DFT results

When La₂AuP₂O (No. 12) is calculated with Meep, on r2SCAN+rVV10, the extinction ratio of the wire-grid polariser at a wavelength of 193 nm is 23.2 dB and the pass-axis transmittance of the wire grid at 193 nm is 28 %.

When alpha-lanthanum(III) sulfide is calculated with Boltzmann equation in the hybrid HSE06, the coherence fraction κC/κL at room temperature (HSE06, BTE) is 8.47 %, the HSE06 Boltzmann-transport lattice thermal conductivity anisotropy (highest/lowest direction) at room temperature is 1.98, the lattice thermal conductivity along the least conductive direction at room temperature (BTE, HSE06) is 1.71 W m-1 K-1, the mode-averaged phonon linewidth normalized by frequency at room temperature with the HSE06 hybrid functional is 2.1 % and the directionally averaged HSE06 κL at room temperature is 2.43 W m-1 K-1. When La2S3 (γ, Th3P4-defect structure, I-43d) is measured, the thermal conductivity is 2.3 W/(m K).

When In₂BiTe (No. 166) is calculated with r2SCAN+rVV10, from the Fermi surface, the mean plasma energy ħω_p is 5.86 eV.

When a (1 0 0)-oriented GeSeS surface (No. 14) is calculated with r2SCAN, the E_vac − E_VBM is 6.36 eV.

When NaCd₂InTe₄ (No. 82) is calculated with r2SCAN+rVV10, the theoretical density is 5.04 g/cm3, the signed distance to the hull of all other phases (positive above) is 35 meV per atom and the cohesive energy Ec is 2.63 eV/atom.

We ran HSE06 on delafossite CuFeO2 (R-3m) and found that its frequency of the most intense Raman mode above 50 cm⁻¹ calculated with HSE06 is 697 cm⁻¹, its HSE06 differential Raman cross section per unit volume of the most intense peak above 50 cm⁻¹ is 984.3 10⁻⁹ per cm and steradian, its total Raman dS/dΩ (HSE06, non-LO modes with ω > 50 cm⁻¹) is 1284.0 10⁻⁹ per cm and steradian, its HSE06 area fraction of the strongest peak in the Raman spectrum is 77 % and its maximum phonon frequency ω_max at Γ (HSE06, no NAC) is 697 cm⁻¹. Experimentally, it has a highest zone-centre phonon of 692.3 cm⁻¹ (rhombohedral delafossite, single crystal, Raman spectroscopy).

We ran r2SCAN on MnFe2Co3 (P-3m1) and found that its ωp,mid/ωp,max (principal values) is 0.87, its solar absorptivity of a planar surface is 42 %, its daylight transmittance at a film thickness of 10 nm is 20 %, its Q_LSP (−ε′/ε″) at 633 nm is 0.00, its R at 633 nm is 56 % and its absolute reflectance anisotropy between polarizations at 633 nm is 4 points.

We ran r2SCAN+U with independent particles and r2SCAN+U's gap, at long wavelengths on LiMnTiO₄ (No. 15) and found that its long-wavelength birefringence in the independent-particle approximation is 0.275 and its zero-frequency IPA refractive index n(0) is 2.27.

We ran HSE06 on wolframite-type scandium tantalate (No. 13) and found that its clamped-ion dielectric permittivity ε(∞) is 4.32, its lowest optical phonon frequency at Γ is 118 cm⁻¹ and its highest zone-centre phonon wavenumber with the longitudinal-optical (LO) correction is 846 cm⁻¹.

We ran r2SCAN on ZrPtSi (No. 62) and found that its magnetic moment is 0.00 μ_B/atom.

We ran Boltzmann equation in r2SCAN+rVV10 on HgCd4Se5 (R3m) and found that its Wigner coherence term as a fraction of the total lattice thermal conductivity at room temperature (r2SCAN, Boltzmann transport) is 9.33 %, its ratio of κL in the most conductive direction to that in the least conductive at room temperature (Boltzmann transport, r²SCAN) is 1.81, its smallest principal value of the lattice thermal conductivity tensor at room temperature from the Boltzmann transport equation with r²SCAN is 0.80 W m-1 K-1, its ⟨Γ/ω⟩ (phonon BTE, r2SCAN, 300 K) is 5.02 % and its BTE-calculated mean phonon thermal conductivity κph at room temperature using the r²SCAN functional is 1.23 W m-1 K-1.

We ran QSGW with the vertex on kyawthuite (bismuth antimonate) and found that its vertex-corrected QSGW band gap is 5.18 eV and its lowest direct QP bandgap (QSGW incl. vertex correction) is 5.51 eV.

When Pt₂Te (No. 194) is calculated with r2SCAN+rVV10, the modulus of rigidity is 50 GPa and the modulus of elasticity in tension is 136 GPa.

We ran r2SCAN, from the Fermi surface on Li₂Pt₃Ge (No. 212) and found that its mean plasma energy ħω_p is 3.72 eV.

When a (0 1 0)-oriented CaPbZr₂O₆ surface (No. 1) is calculated with r2SCAN, the surface energy is 1.16 J/m2.

We ran strained cells' levels (r2SCAN, without spin-orbit coupling) on MgTeO4 (P2/c) (temperature: 900, bands: hse06, carriers: holes, doping: 19) and found that its deformation potential E_def of the valence band is 1.1 eV.